| compound | space group | system | experiment | theory | remark | result |
|---|---|---|---|---|---|---|
| TaSe$_2$ | - | 2D sheet | - | LDA | - | D(E) averaged from about 0.2 eV below to about 0.2 eV above E$_F$ 0.606 states/eV per atom |
| LaYAl2O6 | I-42m | -3% biaxial strain in the (001) plane | - | PET-OMat-S (machine-learned potential) | - | V/N 10 Å3/atom |
| Mg$_4$GeSiO$_8$ | P3m1 | uniaxial strain ε = +1.6% along [0001] | - | rev-vdW-DF2 | - | conduction-band effective mass 0.40 mₑ |
| Dy$_5$Ni$_2$In$_4$ | Pbam | - | - | PBE | - | V/N 23 Å3/atom |
| Sn$_2$HfZrO$_6$ | P4mm | - | - | PBEsol | - | calculated minimum direct band gap 2.010 eV |
| LiBiWO6 | Imma | - | - | r2SCAN | - | direction-averaged hole mass m$_h$ (harmonic mean) 4.018 mₑ |
| fcc Fe | - | - | ordered moment = 0.7 μB (γ, for Fe, neutron diffraction) | PBEsol | not the ground state | D(E) averaged from about 0.2 eV below to about 0.2 eV above E$_F$ 1.591 states/eV per atom; mean Fermi speed 3.693 10⁵ m/s; spin polarization near E$_F$ 5.28 %; largest atomic spin magnetic moment 0.919 Bohr magnetons |
| CdTiAs$_2$ | R3m | - | - | PBEsol | - | conduction-band effective mass 1.29 mₑ |
| FePd2Pt | Fmmm | no spin | - | PBE | - | V/N 14 Å3/atom |
| ordered HfS$_{1.2}$Se$_{0.8}$ | P-3m1 | P-3m1 chemical order, 10% hetero-pairs | - | optB88-vdW | doubtful: it includes the strain energy of another functional's geometry | energy difference ΔE with respect to the P3m1 ordered configuration 1.988 meV per atom |
| InGaAl2O6 | R3, #146 | - | - | HSE06@PBE | - | calculated minimum direct band gap 5.084 eV |
| TaRuN$_2$ | P3m1 | under an applied pressure of 10 GPa | - | r2SCAN | - | D(E) averaged from about 0.2 eV below to about 0.2 eV above E$_F$ 0.681 states/eV per atom |
| AuHg$_3$O$_2$ | Pmma | - | - | PBE+D3 | - | V/N 19 Å3/atom |
| InGa$_2$Al$_3$P$_6$ | Cm | - | - | PBE0@PBE | - | calculated bandgap energy 2.8 eV |
| Sc$_2$O$_2$Te | I4/mmm | - | - | PBEsol | - | lowest optical phonon frequency at Γ (imaginary shown as negative) 65.44 cm-1 |
| BiAsS4 | I41/a | - | - | SevenNet-l3i5 (machine-learned potential) | - | isotropic shear modulus μ (Hill approximation) 9.15 GPa; isotropic Young's modulus in the Voigt–Reuss–Hill (VRH) scheme 25.78 GPa; C$_{11}$ 66.24 GPa; C$_{12}$ 43.34 GPa; C$_{13}$ 36.84 GPa; C$_{33}$ 61.29 GPa |
| LiPbH$_3$ | Pm-3m | - | - | LAK | - | bulk modulus B 46 GPa |
| NbMoTe$_4$ | - | 2D sheet | - | rev-vdW-DF2 | - | enthalpy of formation -0.2 eV/atom |
| Ti$_3$Pt$_3$Ge$_2$Si | P3m1 | (0001) plane strained biaxially by -0.5% | - | PET-OMat-S (machine-learned potential) | - | strain-induced change in total energy 0.782 meV per atom; direction-averaged in-plane stress σ$_{ip}$ (positive for tension) -1.440 GPa |
| Cs$_2$InFeF$_6$ | Fm-3m | - | - | PBE+U | - | magnetic moment 0.0 μ_B/atom |
| Ge | - | under an applied pressure of 2.5 GPa | Ge (Fd-3m) at ambient pressure: volume = 22.63 Å³/atom (298 K, diffraction) | LDA | - | V/N 21 Å3/atom |
| ordered PdGe$_{0.5}$Si$_{0.5}$ | P2$_1$ | - | - | LDA | - | average nearest-neighbor distance at the 13-coordinate Pd site 2.829 Å |
| BaSi$_2$ | P6/mmm | - | volume = 26.87 Å³/atom (diffraction) | PBEsol | - | V/N 24 Å3/atom |
| BaSrTi$_2$O$_6$ | Cm | - | BaSrTi2O6 (alloy, Pm-3m): band gap = 3.46 eV (film, optical absorption edge) | r2SCAN | - | calculated bandgap energy 2.6 eV |
| Na3ClI2 | P-3m1 | - | - | SevenNet-0 (machine-learned potential) | - | bulk modulus B 17 GPa |
| GdVO4 | I41/amd | +2% biaxial strain in the (001) plane | - | PBE | - | largest atomic spin magnetic moment 6.780 Bohr magnetons; strain-induced change in total energy 6.244 meV per atom; direction-averaged in-plane stress σ$_{ip}$ (positive for tension) 3.674 GPa |
| C | Fd-3m | (001) plane strained biaxially by -3% | unstrained C (diamond, Fd-3m): electron mass = 0.386 m_e (single crystal, conductivity, time-resolved cyclotron resonance) | GFN1-xTB (tight binding) | - | conduction-band effective mass 0.36 mₑ |
| Cd$_2$ZnTe$_3$ | Imm2 | (010) plane strained biaxially by -3% | - | PW91 | - | conduction-band effective mass 0.07 mₑ |
| Bi2Se | P-3m1 | +1.2% uniaxial strain along [11-20] | - | PBE+D3(BJ) | - | applied uniaxial stress (σ > 0 for tension) 0.505 GPa |
| 2H-WSe2 | P63/mmc | +0.8% uniaxial strain along [1-100] | unstrained WSe2 (P63/mmc): highest zone-centre phonon = 310 cm⁻¹ (resonant Raman scattering) | MACE-MPA-0+D3(BJ) (machine-learned potential) | without LO-TO splitting | highest phonon wavenumber at q = 0 (without LO–TO splitting) 297 cm-1 |
| FeCS$_3$ | R-3c | - | - | r2SCAN | doubtful: the gap is so narrow that the bands may be crossed or inverted | calculated minimum direct band gap 0.318 eV |
| InBr$_3$ | - | 2D sheet | - | r2SCAN | - | enthalpy of formation -1.1 eV/atom |